We ran HISS on monoclinic BeZnCdTe3 (Cc, monoclinic) and found that its polycrystalline P-wave velocity is 3.933 km/s, its shear sound speed (polycrystalline) is 2.175 km/s and its Debye temperature from elastic constants is 237.5 K. When ErPtBi (F-43m) (+1% biaxial strain in the (001) plane) is calculated with HSEsol, the N(E) within ~0.2 eV of EF is 0.032 states/eV per atom, the spin polarization near the Fermi level is -7.12 % and the maximum local spin moment is 3.020 Bohr magnetons. We ran PBEsol on cubic Ti3Ga (Pm-3m, cubic) and found that its volume per atom is 15.6 A^3/atom. In experiments on Ti3Ga (P63/mmc), the volume is 16.54 Å³/atom (diffraction). When monoclinic ordered Cd0.5Hg0.5S (C2, monoclinic) (-1.2% isotropic strain within the (010) plane) is calculated with r2SCAN (remark: without LO-TO splitting), the highest Γ-point phonon frequency is 333 cm⁻¹. We ran LC-ωPBE on beta-ZrMo2O8 (uniaxial strain ∥ [001]: -0.75%) and found that its calculated direct band gap is 9.952 eV. When rhombohedral CdMn2TiO6 (R3, rhombohedral) (keeping the CdMn2SnO6 lattice) is calculated with LAK, the net magnetization is 0.80 μB per atom. When rhombohedral Co3IrSb4Te4 (R3, rhombohedral) is calculated with r2SCAN, the highest Γ-point phonon frequency of the simulation cell is 243.7 cm⁻¹ and the mixing energy relative to IrSbTe and CoSbTe in the P213 structure is 6.040 meV atom⁻¹. We ran HSE06 on Ta4Al3 (P6/mmm) and found that its formation energy is -0.27 eV atom⁻¹. We ran PBEsol on cubic TiVMoRu (F-43m, cubic) (keeping the TiVMoCo lattice) and found that its calculated band gap Eg is 0.00 eV. When monoclinic AsP5 (Cm, monoclinic) is calculated with r²SCAN+D3(BJ), the calculated direct band gap is 0.393 eV. When tetragonal TiRuIr6 (P4/mmm, tetragonal) is calculated with HISS, the volume per atom is 13.8 A^3/atom. When trigonal InGeSbS (P3m1, trigonal) is calculated with r²SCAN+rVV10, the effective mass of electrons is 0.16 m_0. When rhombohedral NaAg2YCl6 (R-3, rhombohedral) is calculated with r2SCAN, the calculated band gap Eg is 3.78 eV. We ran PBEsol on cubic HfPtSi (F-43m, cubic) and found that its formation energy is -1.04 eV atom⁻¹. We ran SCAN on cubic MgScNiCu (F-43m, cubic) and found that its volume per atom is 15.2 A^3/atom. We ran MACE-MPA-0 (machine-learned potential) on rhombohedral Ga5AlP2As4 (R3, rhombohedral) and found that its volume per atom is 22.7 A^3/atom.